Computed values

Crystal & Space group & Case & experiment & Functional & Result \\
\hline
Cs$_2$RbTaO$_8$ & I-42m & - & - & LDA & cell parameter a 7.205 angstrom; unit cell dimension c 7.696 angstrom; volumetric mass density 5.488 g/cc; mean NN distance 1.848 angstrom \\
demicheleite-(Br) (bismuth sulfobromide) & Pnma & -1% equibiaxial strain in (010) & - & PBE+D3(BJ) & directionally averaged hole effective mass (harmonic mean) 0.868 m_0 \\
YBa$_2$NbO$_6$ & P4/mmm & - & YBa2NbO6 (Fm-3m): Young's modulus 217 GPa (nanoindentation) & PBEsol & VRH shear modulus G 77.97 GPa; Hill-averaged Young's modulus 197.0 GPa; C$_{11}$ 283.6 GPa; C$_{12}$ 75.18 GPa; C$_{13}$ 63.05 GPa; C$_{33}$ 278.7 GPa \\
MgZn$_3$O$_4$ & P3m1 & -3.6% (0001) biaxial strain, out-of-plane dimension fixed & - & PBEsol & mean NN distance 1.925 angstrom; shortest bond length from O to its first coordination sphere 1.910 angstrom; maximum distance from O to its first-shell neighbors 1.936 angstrom \\
ZnSiN$_2$ (zinc silicon nitride) & R3m & - & - & PBEsol & computed band gap 0.61 eV \\
YGaAlN$_3$ & Imm2 & - & - & PBE & effective mass of electrons 0.18 m_0 \\
LaSc$_2$FeO$_6$ & R32 & - & - & SevenNet-0 (machine-learned potential) & softest optical mode frequency at q = 0 (negative if unstable) -196.4 cm⁻¹ \\
ilmenite silver bismuthate & - & - & - & PBEsol & electronic DOS in a window of about ±0.2 eV centered on the Fermi energy 0.796 states/eV per atom \\